First-principles data

At the GGA-PBEsol level, a (100) slab of tetragonal PrRh₂Si₂ (#139) (6.1 Å film) shows a net moment of 0.48 μB per atom.
At the HISS level, rhombohedral MgLa$_2$VO$_6$(11-20) (R-3, no. 148) (film thickness 8.3 Å) shows a net moment of 0.10 μB per atom.
At the HSE06 level, tetragonal Sc$_2$MnGe$_2$ (P4/mbm, no. 127) (remark: not the ground state) shows a net moment of 0.83 μB per atom.
According to vdW-DF-cx, Rb2CrCl4 (I4/mmm) has a net moment of 0.57 μB per atom.
At the r²SCAN level, monoclinic Fe$_2$Pd$_4$Ni$_5$ (C2/m, no. 12) shows a net moment of 1.02 μB per atom.
At the SOGGA level, cubic Mn$_2$FeGa (Fm-3m, no. 225) shows a net moment of 1.77 μB per atom. When Mn2FeGa (tetragonal Heusler (D0_22-type), I4/mmm) is measured, the saturation moment per atom is 0.1775 μB (5 K, magnetometry).
According to GGA-PBEsol, tetragonal Ti$_3$Au$_4$Al(100) (I4/mmm, no. 139) (film thickness 6.6 Å) has a net moment of 0.20 μB per atom.
According to r²SCAN, TiAl3-type VPd$_3$(100) (film thickness 3.8 Å) (remark: not the ground state) has a net moment of 0.59 μB per atom.
At the r²SCAN level, the (11-20) surface of CoPd4Ni3 (P3m1) (3.9 Å film) shows a net moment of 0.78 μB per atom.
According to GGA-PBEsol, tetragonal Fe$_8$Pt(100) (I4/mmm, no. 139) (film thickness 12.8 Å) has a net moment of 2.36 μB per atom.
According to HSE06, the (11-20) surface of SrMnTeO6 (P312) (7.6 Å film) has a net moment of 0.33 μB per atom.
At the optB88-vdW level, orthorhombic WIrCo$_2$ (Cmcm, no. 63) shows a net moment of 0.16 μB per atom.
At the GGA-PBEsol level, monoclinic HfTi$_2$CrC$_4$(010) (C2/m, no. 12) (film thickness 7.7 Å) shows a net moment of 0.00 μB per atom.
At the MGGAC level, the (101) surface of Fe5Pt3Pd2 (P4/mmm) (10.6 Å film) shows a net moment of 1.80 μB per atom.
At the r²SCAN level, the (110) surface of MoGaO4 (I41md) (4.6 Å film) shows a net moment of 0.17 μB per atom.
At the HISS level, tetragonal Na$_2$SrCoO$_4$(100) (I-4, no. 82) (film thickness 11.4 Å) shows a net moment of 0.38 μB per atom.
According to GGA-PBEsol, tetragonal Fe2 Nd1 Si2 (I4/mmm, No. 139) has a net moment of 0.54 μB per atom.
At the r2SCAN+rVV10 level, a nanosheet of rhombohedral TiCr$_3$Te$_8$ (R-3m, no. 166) (2-layer-thick film) shows a net moment of 0.67 μB per atom.
At the r²SCAN level, tetragonal Fe$_3$Pt$_2$Ni(110) (P4/mmm, no. 123) (film thickness 5.6 Å) shows a net moment of 1.87 μB per atom.
At the GGA-PBEsol level, trigonal ScU$_3$Co$_6$Ge$_2$ (P3m1, no. 156) shows a net moment of 0.11 μB per atom.
According to BEEF-vdW, the (110) surface of Ir4CoAl5 (P4/mmm) (4.2 Å film) has a net moment of 0.12 μB per atom.
At the HSE06+D3(BJ) level, a nanosheet of orthorhombic vanadium oxydibromide (Immm, no. 71) (layer number N = 1) shows a net moment of 0.25 μB per atom.
According to HSE06, orthorhombic Gd$_2$Pd$_4$SiGe$_3$ (Amm2, no. 38) has a net moment of 1.43 μB per atom.
At the GGA-PBEsol level, hexagonal MnAl$_5$(10-10) (P6$_3$22, no. 182) (film thickness 4.1 Å) shows a net moment of 0.39 μB per atom.
According to LDA, orthorhombic NiPt$_2$Ag$_5$ (Cmmm, no. 65) has a net moment of 0.00 μB per atom.
According to GGA-PBEsol, tetragonal CrZn$_8$ (I4/mmm, no. 139) has a net moment of 0.36 μB per atom.
At the GGA-PBEsol level, tetragonal Co$_4$PtAl$_5$(110) (P4/mmm, no. 123) (film thickness 5.9 Å) shows a net moment of 0.17 μB per atom.
According to r²SCAN, monoclinic Ti$_2$Mn$_3$Te$_4$ (Cm, no. 8) (remark: doubtful) has a net moment of 0.97 μB per atom.
At the HSE06 level, Ti6Al2C (Fm-3m) shows a net moment of 0.26 μB per atom.
At the WC level, L12 Fe$_3$Ni(111) (film thickness 8.0 Å) shows a net moment of 1.89 μB per atom.
According to r²SCAN, the (110) surface of Y2NiF8 (C2/m) (16.5 Å film) has a net moment of 0.18 μB per atom.
According to HSE06, tetragonal Ta$_5$Mn$_4$Rh(101) (P4/mmm, no. 123) (film thickness 11.8 Å) has a net moment of 0.38 μB per atom.